ordered Ba0.5Ca0.5AgAs (P-3m1, No. 164) by DFT-HSE06 -> calculated bandgap energy 0.5 eV
BeCdO2 (I-42d, No. 122), under 12 GPa pressure by DFT-HSE06 -> calculated bandgap energy 3.1 eV
RbNaZnS2 (C2/c, No. 15) by r²SCAN+D3(BJ) -> calculated bandgap energy 3.0 eV
V4GaGe (P4/mmm, No. 123), +2% biaxial strain in (001), no Poisson relaxation by AM05 -> calculated bandgap energy 0.0 eV
ordered Cd0.75Hg0.25S0.75Se0.25 (P3m1, No. 156) by DFT-HSE06 -> calculated bandgap energy 1.3 eV
AlB2N3 (P3m1), +2% biaxial strain in the (11-20) plane by DFT-r2SCAN -> calculated bandgap energy 3.5 eV
Zr2PdAuCu2In2 (P-4m2, No. 115) by revTPSS -> calculated bandgap energy 0.0 eV
ordered AgIn0.5Ga0.5Se0.5Te1.5 (P1, No. 1), under 2 GPa pressure by HISS+SOC -> calculated bandgap energy 1.4 eV
TaMoCSe2 (P3m1, No. 156) by r²SCAN+D3(BJ) -> calculated bandgap energy 0.0 eV
MgH4O2I2 (C2/m, No. 12) by DFT (LDA) -> calculated bandgap energy 3.5 eV
SnPb3STeSe2 (Pmm2, No. 25) by DFT-HSE06 (remark: doubtful: the k-points may have missed a band edge, or a crossing of bands) -> calculated bandgap energy 0.5 eV
RbScMnCl6 (P312, No. 149) by DFT-HSE06 -> calculated bandgap energy 4.7 eV
M'-type yttrium tantalate, (100) in-plane biaxial strain of +1% by DFT-HSE06 -> calculated bandgap energy 5.7 eV [experimental value: unstrained YTaO4 (P2/c): band gap 5.1 eV (powder, absorption edge and luminescence excitation)]
Li2MgSnSe4 (I-4, No. 82) by DFT-HSE06 -> calculated bandgap energy 2.8 eV [experimental value: Li2MgSnSe4 (orthorhombic diamond-like, Pmn21): band gap 2.62 eV (powder, 300 K, UV-vis-NIR diffuse reflectance)]
ZrTa2W3 (P2/m, No. 10) by AM05 -> calculated bandgap energy 0.0 eV
Al4GaP3Se3 (Pmm2, No. 25) by GW (G0W0 from HSE06) (remark: doubtful: the k-points may have missed a band edge, or a crossing of bands) -> calculated bandgap energy 2.3 eV
MgZr3Pt2PdAl2 (Amm2, No. 38) by TM -> calculated bandgap energy 0.0 eV
strontium orthosilicate (Sr2SiO4) (P2_1/m, No. 11) by revPBE0 -> calculated bandgap energy 6.9 eV
MgLiCuSnSe4 (I-4) by DFT-HSE06 -> calculated bandgap energy 1.8 eV
AgGa2PSe2 (I-4m2, No. 119) by GW (G0W0 from HSE06) -> calculated bandgap energy 1.6 eV
Al3AsSb2 (P3m1, No. 156), under 2 GPa pressure by r²SCAN0 -> calculated bandgap energy 2.0 eV
TlMgBiBr6 (P312, No. 149) by DFT-r2SCAN -> calculated bandgap energy 3.4 eV
AgCuGa2Te3S (Cm, No. 8) by HISS -> calculated bandgap energy 1.0 eV
Cd6SSeTe4 (P3m1, No. 156) by AM05 -> calculated bandgap energy 0.2 eV